First-principles data

Task: estimate the HSE06 result for GaGe3Te (No. 166).
Answer: calculated least direct gap 0.74 eV

Experiment gives Li2GeTeO6 (R3) a band gap of 4.65 eV (powder, diffuse reflectance).
Q: What does HSE06 give for Li2GeTeO6 (No. 146)?
A: The calculated least direct gap is 5.62 eV, the density is 4.92 g/cm³ and the energy above competing phases is -21 meV/atom.

Task: estimate the HSE06 result for P2O5 (No. 43).
Answer: calculated least direct gap 7.67 eV

Q: What does HSE06 give for Y4CdCl12 (No. 12)?
A: The calculated least direct gap is 1.84 eV.

Q: What does HSE06 give for RbTlCl2 (No. 123)?
A: The calculated least direct gap is 3.66 eV.

Task: estimate the HSE06 result for Mg2CdAs2 (No. 164).
Answer: calculated least direct gap 1.02 eV and density 4.69 g/cm³

Q: What does HSE06 give for Cs2PdTeSe (No. 44)?
A: The calculated least direct gap is 2.22 eV.

Task: estimate the HSE06 result for BaPo(BO3)2 (No. 148).
Answer: calculated least direct gap 4.72 eV